Computed values

compound; symmetry; functional; remark; result; measured
Fr2Na3Br5; #12; HSE06; -; "theoretical least direct gap 4.96 eV; theoretical band gap with spin-orbit coupling 4.81 eV; theoretical least direct gap with spin-orbit coupling 4.81 eV"; -
Rb4PtO4; C2/m; HSE06; -; theoretical least direct gap 1.51 eV; -
Cs3SmEr2Se6; C2/m; HSE06; 4f levels left out; theoretical least direct gap 3.03 eV; -
PrGaTeO6; #163; r2SCAN; 4f levels left out; "theoretical least direct gap 4.16 eV; theoretical band gap with spin-orbit coupling 4.12 eV; theoretical least direct gap with spin-orbit coupling 4.14 eV"; -
Ra2VSi2O8; #100; r2SCAN+U; -; "theoretical least direct gap 2.37 eV; theoretical band gap with spin-orbit coupling 2.36 eV"; -
K2YNb6Cl18; R-3; HSE06; -; theoretical least direct gap 0.90 eV; -
PbCd(SeO3)2; #148; r2SCAN; -; "theoretical least direct gap 3.60 eV; theoretical band gap with spin-orbit coupling 3.09 eV"; -
Ca3Mn2Si3O12; #88; HSE06; -; theoretical least direct gap 2.97 eV; -
Rb3PuBr7; #8; HSE06; -; theoretical least direct gap 1.77 eV; -
V4O7F5; #1; HSE06; -; theoretical least direct gap 2.33 eV; -
C14H18BrNO4S; #4; HSE06; -; "theoretical least direct gap 5.25 eV; theoretical band gap with spin-orbit coupling 5.22 eV"; -
Tl3SbS4; P-1; HSE06; -; "theoretical least direct gap 2.21 eV; theoretical band gap with spin-orbit coupling 1.91 eV; theoretical least direct gap with spin-orbit coupling 2.13 eV"; -
K3PaSn2O6; #164; r2SCAN; -; "theoretical least direct gap 2.83 eV; theoretical band gap with spin-orbit coupling 2.67 eV"; -
CsCeNiS3; #63; HSE06; -; theoretical least direct gap 1.58 eV; -
SrSnS2; Pmc21; HSE06; -; "theoretical least direct gap 0.88 eV; theoretical band gap with spin-orbit coupling 0.87 eV; theoretical least direct gap with spin-orbit coupling 0.87 eV"; -
RbUReO6; Imm2; HSE06; -; theoretical least direct gap 0.85 eV; -
Mn(NH2SO3)2·4H2O; #14; r2SCAN+U+rVV10; -; theoretical least direct gap 4.39 eV; -
(NH4)2ReCl6; #225; r2SCAN+rVV10; -; "theoretical least direct gap 1.90 eV; theoretical band gap with spin-orbit coupling 1.65 eV"; -
ZrO2 (zirconia); #61; r2SCAN; -; theoretical least direct gap 4.37 eV; ZrO2 (monoclinic, P21/c): smallest direct gap 5.3 eV (electron energy loss spectroscopy)
Ca6As3P; #14; HSE06; -; "theoretical least direct gap 1.73 eV; theoretical band gap with spin-orbit coupling 1.71 eV"; -
Ca2HfS4; #65; HSE06; -; "theoretical least direct gap 2.65 eV; theoretical band gap with spin-orbit coupling 2.62 eV; theoretical least direct gap with spin-orbit coupling 2.62 eV"; -
Rb2Cu3RhF12; #166; HSE06; -; theoretical least direct gap 1.36 eV; -
Pu2Si2O7; C2/m; HSE06; -; theoretical least direct gap 3.43 eV; -
CaPu2Se4; I-42d; HSE06; -; theoretical least direct gap 2.22 eV; -
SrSnSiS4; #11; r2SCAN; -; "theoretical least direct gap 2.49 eV; theoretical band gap with spin-orbit coupling 2.28 eV"; -
C24H16CoN10Se2; #2; HSE06; -; theoretical least direct gap 2.87 eV; -
RhSnTe; P21/c; HSE06; -; "theoretical least direct gap 0.66 eV; theoretical band gap with spin-orbit coupling 0.49 eV; theoretical least direct gap with spin-orbit coupling 0.65 eV"; -
ZnAu2F8; #14; GW (G0W0@r2SCAN); -; "theoretical least direct gap 5.55 eV; quasiparticle weight at valence top 0.77; quasiparticle weight at conduction bottom 0.79; theoretical band gap with spin-orbit coupling 5.37 eV; theoretical least direct gap with spin-orbit coupling 5.44 eV"; -
Sr3YFe2O8; #8; HSE06; -; theoretical least direct gap 1.30 eV; -
BaSrGaGeN; P21/m; HSE06; -; "theoretical least direct gap 0.92 eV; theoretical band gap with spin-orbit coupling 0.36 eV"; -
Rb2CoF6; Fm-3m; HSE06; -; theoretical least direct gap 4.00 eV; -
AgMnO2; #63; HSE06; -; theoretical least direct gap 2.41 eV; -